Calculated properties

With DFT (PBE), we obtain for Ho4Co13B4 (Cmmm) a unit cell dimension a of 11.94 Å, a unit cell dimension b of 12.22 Å and a lattice parameter c of 3.830 Å.
Calculations on BaSb2 (P21/m) with DFT (LDA) yield a density of electronic states g(E) within roughly 0.2 eV on either side of the Fermi level of 0.226 states/eV per atom.
With MACE-MPA-0 (machine-learned potential), we obtain for YTlSSe (R3m) a G_H of 21.71 GPa, a Hill-averaged Young's modulus of 54.25 GPa, a C11 of 71.39 GPa, a C12 of 18.60 GPa, a C13 of 20.26 GPa and a C33 of 64.00 GPa.
Calculations on Ag2SeBr6 (Fm-3m) with DFT (r2SCAN) (remark: doubtful) yield an electron effective mass m* of 0.30 m_e.
Calculations on HfTiGeSi3 (C2) with DFT (PBE) yield a unit cell dimension a of 4.997 Å, a unit cell dimension b of 8.568 Å, a lattice parameter c of 5.059 Å, a density ρ of 6.747 g/cc, a mean NN distance of 2.616 Å and a conventional unit-cell parameter β of 119.4 deg.
Calculations on h-TiAl2 ([010] axis strained by +2%, remaining dimensions unchanged) with PET-OMAD-S (machine-learned potential) (remark: without LO-TO splitting) yield a highest-frequency Γ mode without LO–TO splitting of 338 cm⁻¹.
With DFT (PBE), we obtain for BaPbTi2O6 (I4mm) (+2% biaxial strain in (110), no Poisson relaxation) a mean NN distance of 2.027 Å, a shortest Pb–X distance (X in the first shell) of 2.446 Å and a maximum first-shell bond length around lead of 2.479 Å.
With PW91, we obtain for strontium aluminum niobate (Sr2AlNbO6) (P4/mmm) (-3% biaxial strain in (100), no Poisson relaxation) (remark: doubtful) an electron effective mass m* of 0.40 m_e.
With DFT (PBE), we obtain for La2CoNiBi (Pbam) an E_form of -0.44 eV atom⁻¹.
Calculations on cristobalite-type boron arsenate (+3% biaxial strain in (001), no Poisson relaxation) with PBE+D3(BJ) yield an E(ε) − E(0) of 6.840 meV atom⁻¹ and a half-trace of the in-plane stress tensor (compression negative) of 3.012 GPa.
Calculations on ordered InSe0.5S0.5 (P-6m2) (under biaxial strain of -1% in the (0001) plane) with vdW-DF-C09 yield a mean atomic volume of 27.2 A^3/atom.
With DFT (PBE), we obtain for cubic caesium antimonide (uniaxial strain ε = -3% along [110]) a mean atomic volume of 50.3 A^3/atom.
With DFT (LDA), we obtain for Hf2TiSiO8 (I-4m2) (under biaxial strain of +1% in the (001) plane) a mean atomic volume of 11.3 A^3/atom.
Calculations on HfTiGe2 (P21/m) (on the lattice of HfTiSi2) with SCAN yield a density of electronic states g(E) within roughly 0.2 eV on either side of the Fermi level of 0.217 states/eV per atom.
Calculations on ordered Hf0.5Ti0.5O2 (Pmn2_1) (under biaxial strain of -1.2% in the (010) plane) with DFT (PBEsol) yield a half-trace of the in-plane stress tensor (compression negative) of -2.272 GPa.
With DFT (PBE), we obtain for Tl4C3 (R-3m) a density of electronic states g(E) within roughly 0.2 eV on either side of the Fermi level of 0.211 states/eV per atom.
With DFT (PBE), we obtain for Ba2CoWS6 (Fm-3m) (external pressure of 8 GPa) a unit cell dimension a of 9.238 Å, a density ρ of 5.980 g/cc, a mean NN distance of 2.478 Å and an average Ba-site bond length (12 nearest neighbors) of 3.266 Å.
Calculations on Ba2SrHf3O9 (Cmmm) with HSEsol yield a calculated direct band gap of 5.304 eV.
With HSE06@PBE, we obtain for HfPtS2Se2 (Pm) (shear strain of +3% between the [010] and [100] directions) a calculated VBM–CBM gap of 0.83 eV.
Calculations on Rb2KMn2F7 (I4/mmm) with PBE+U yield an E_form of -3.02 eV atom⁻¹.
With MACE-MPA-0 (machine-learned potential), we obtain for CrBiMoSb3 (Pm) an E_form of 0.19 eV atom⁻¹.
Calculations on ordered InSb0.25As0.75 (P-43m) (+3% biaxial strain in (001), no Poisson relaxation) with DFT (PBEsol) yield a calculated VBM–CBM gap of 0.00 eV.
Calculations on Hf2GeSiO8 (Pmmm) with DFT (PBE) yield a directionally averaged hole effective mass (harmonic mean) of 1.832 m_e.
Calculations on Fe3TlS3 (P6_3/m) with PET-OMat-S (machine-learned potential) yield a C44 of 9.67 GPa and a Poisson's ratio (Hill) of 0.185.
Calculations on manganese distannide (MnSn2) (I4/mcm) (under biaxial strain of -2.25% in the (100) plane) with PET-OMat-S (machine-learned potential) yield a mean atomic volume of 18.6 A^3/atom. In the lab, unstrained MnSn2 (I4/mcm) shows a volume of 19.94 Å³/atom (157 K, diffraction).
Calculations on Na2InCl3 (P-3m1) with DFT (PBEsol) yield a density ρ of 3.019 g/cc, a mean NN distance of 2.858 Å, a unit cell dimension a of 4.020 Å, a lattice parameter c of 10.50 Å and an average In-site bond length (6 nearest neighbors) of 3.119 Å.
Calculations on an atomically thin sheet of Sb2SeTe2 with DFT (PBEsol) (remark: without LO-TO splitting) yield a highest-frequency Γ mode without LO–TO splitting of 187 cm⁻¹.
Calculations on Li2I3 (R-3c) with DFT (PBEsol) yield a density ρ of 4.597 g/cc, a mean NN distance of 2.825 Å, a unit cell dimension a of 7.383 Å, a lattice parameter c of 18.12 Å and an average Li-site bond length (6 nearest neighbors) of 2.884 Å.
Calculations on Pb2CdSn2Te5 (P4mm) with DFT (r2SCAN) (remark: doubtful) yield a density of electronic states g(E) within roughly 0.2 eV on either side of the Fermi level of 0.259 states/eV per atom.
With r2SCAN+D3(BJ), we obtain for InBNAs (P-6m2) (remark: doubtful) a directionally averaged hole effective mass (harmonic mean) of 0.269 m_e.
Calculations on RhCu3Al8 (C2) with DFT (PBE) yield a density of electronic states g(E) within roughly 0.4 eV on either side of the Fermi level of 0.358 states/eV per atom.
With DFT (PBE), we obtain for SnCdSeTe (Pmm2) (on the lattice of PbCdSeTe) a mean NN distance of 2.837 Å and an average Sn-site bond length (4 nearest neighbors) of 3.039 Å.